DFT results

Crystal & Symmetry & Functional & Remark & Result & expt. \\
\hline
hcp magnesium & P63/mmc & PET-OMAD-S (machine-learned potential) & - & mean atomic volume 22.4 Å^3/atom & volume 23.79 Å³/atom (diffraction) \\
Ca6AsP2I3 & C2/m & DFT-LDA & doubtful & electron effective mass 0.43 m0 & - \\